Task: estimate the PBEsol+D3(BJ) result for the (100) surface of Ca2MgSe3 in Immm (4.0 Å film).
Answer: conduction band minimum below the vacuum level 2.6 eV

Task: estimate the hybrid DFT (HSE06) result for the (010) monoclinic Sc3AsTe3 surface in P21/m, #11 (3.9 Å thick layer) (remark: doubtful: this k-mesh is coarse for a metal).
Answer: conduction band minimum below the vacuum level 4.1 eV

Q: What does PBEsol+D3(BJ) give for the (100) orthorhombic ordered BaS0.2Se0.8 surface in Immm, #71 (9.2 Å thick layer)?
A: The conduction band minimum below the vacuum level is 2.0 eV.

Q: What does DFT (PBEsol) give for the (0001) trigonal ThCs2I6 surface in P-3m1, #164 (6.8 Å thick layer)?
A: The conduction band minimum below the vacuum level is 2.7 eV.

Task: estimate the r²SCAN+D3(BJ) result for a freestanding sheet of orthorhombic SnZrS2Se2 in Pmn21, #31 (1L nanosheet).
Answer: conduction band minimum below the vacuum level 6.0 eV

Q: What does HSE06+D3 give for a freestanding sheet of monoclinic Pt3VS4Se4 in Pm, #6 (1L nanosheet) (remark: doubtful)?
A: The conduction band minimum below the vacuum level is 5.0 eV.

Q: What does vdW-DF give for the (11-20) trigonal AlB3P2As2 surface in P3m1, #156 (5.1 Å thick layer)?
A: The conduction band minimum below the vacuum level is 5.2 eV.

Task: estimate the DFT (PBEsol) result for the (110) tetragonal AgRbC2 surface in P4/mmm, #123 (15.8 Å thick layer).
Answer: conduction band minimum below the vacuum level 2.6 eV

Q: What does HISS+SOC give for the (100) orthorhombic Ca2CdAsBi surface in Cmc21, #36 (6.7 Å thick layer)?
A: The conduction band minimum below the vacuum level is 3.6 eV.

Task: estimate the DFT (PBEsol) result for the (100) tetragonal EuLi2GeS4 surface in I-42m, #121 (9.7 Å thick layer).
Answer: conduction band minimum below the vacuum level 4.3 eV

Task: estimate the DFT (PBEsol) result for the (100) tetragonal Ga2In2BAs5 surface in I-4m2, #119 (4.0 Å thick layer).
Answer: conduction band minimum below the vacuum level 4.2 eV

Q: What does DFT (PBEsol) give for the (100) surface of InGa2P3 in C2 (5.9 Å film)?
A: The conduction band minimum below the vacuum level is 4.8 eV.

Task: estimate the optPBE-vdW result for the (010) monoclinic TlMgCsTe2 surface in C2/m, #12 (9.4 Å thick layer).
Answer: conduction band minimum below the vacuum level 2.6 eV

Task: estimate the revTPSS result for the (100) surface of stishovite (SiO2) in P42/mnm (6.3 Å film).
Answer: conduction band minimum below the vacuum level 3.8 eV
In the lab, SiO2 (amorphous) shows an electron affinity of 0.9 eV (298 K).

Task: estimate the DFT (LDA) result for a freestanding sheet of rhombohedral silicon phosphide (SiP) in R3m, #160 (1L nanosheet).
Answer: conduction band minimum below the vacuum level 4.8 eV

Q: What does HISS give for the (010) monoclinic ordered In0.5Ga0.5P surface in Cm, #8 (6.0 Å thick layer)?
A: The conduction band minimum below the vacuum level is 4.6 eV.

Q: What does DFT (r2SCAN) give for the (100) tetragonal NiMoSrP2 surface in I-4m2, #119 (3.9 Å thick layer)?
A: The conduction band minimum below the vacuum level is 3.7 eV.

Q: What does revTPSS give for the (11-20) rhombohedral TlCsO2 surface in R-3m, #166 (3.5 Å thick layer)?
A: The conduction band minimum below the vacuum level is 2.1 eV.

Task: estimate the DFT (r2SCAN) result for the (11-20) surface of InGa2BAs4 in R3m (9.8 Å film).
Answer: conduction band minimum below the vacuum level 4.1 eV

Q: What does DFT (PBEsol) give for the (010) surface of CsLiCdO2 in P-1 (22.5 Å film)?
A: The conduction band minimum below the vacuum level is 2.4 eV.

Q: What does hybrid DFT (HSE06) give for the (110) surface of Sn2SSe2Te in Imm2 (5.4 Å film) (remark: doubtful)?
A: The conduction band minimum below the vacuum level is 4.5 eV.

Q: What does DFT (PBEsol) give for the (100) tetragonal MnMg4STe4 surface in I-4, #82 (4.9 Å thick layer)?
A: The conduction band minimum below the vacuum level is 4.2 eV.

Task: estimate the DFT (PBEsol) result for a (11-20) film of ScInS2 (about 7 Å thick (on the ordered crystal's own axes)).
Answer: conduction band minimum below the vacuum level 4.0 eV

Q: What does DFT (PBEsol) give for the (11-20) facet of hexagonal cesium bromide (CsBr) in P63/mmc, #194 (12.4 Å thick layer)?
A: The conduction band minimum below the vacuum level is 1.4 eV.

Q: What does DFT (PBEsol) give for the (001) surface of SrMoO4 in P21/c (10.5 Å film) (remark: doubtful: the cell isn't fully relaxed)?
A: The conduction band minimum below the vacuum level is 3.4 eV.

Task: estimate the hybrid DFT (HSE06) result for the (0001) rhombohedral SnMgP surface in R-3m, #166 (9.1 Å thick layer).
Answer: conduction band minimum below the vacuum level 2.7 eV

Task: estimate the DFT (r2SCAN) result for the (101) tetragonal Cu2BeI4 surface in I-42m, #121 (15.8 Å thick layer).
Answer: conduction band minimum below the vacuum level 2.4 eV

Q: What does r²SCAN+rVV10 give for a freestanding sheet of monoclinic tin(II) selenide (SnSe) in P21/m, #11 (1L nanosheet) (remark: doubtful: the cells may differ in a second way, such as a distortion that only some of them made, so their differences needn't come from the stated change)?
A: The conduction band minimum below the vacuum level is 3.3 eV.
Experiment gives SnSe (orthorhombic (GeS-type, Pnma)) an electron affinity of 4.03 eV ((100) face, photoemission plus optical absorption).

Q: What does DFT (PBEsol) give for the (110) tetragonal BeGeAs2 surface in I-42d, #122 (7.6 Å thick layer)?
A: The conduction band minimum below the vacuum level is 4.7 eV.

Task: estimate the hybrid DFT (HSE06) result for the (100) facet of tetragonal cesium monouranate (Cs2UO4) in I4/mmm, #139 (8.7 Å thick layer).
Answer: conduction band minimum below the vacuum level 1.0 eV

Task: estimate the r²SCAN+rVV10 result for the (110) tetragonal TaKN2 surface in I-42d, #122 (6.1 Å thick layer).
Answer: conduction band minimum below the vacuum level 2.6 eV

Task: estimate the hybrid DFT (HSE06) result for the (100) tetragonal La2SrS2F4 surface in I4/mmm, #139 (4.0 Å thick layer).
Answer: conduction band minimum below the vacuum level 1.8 eV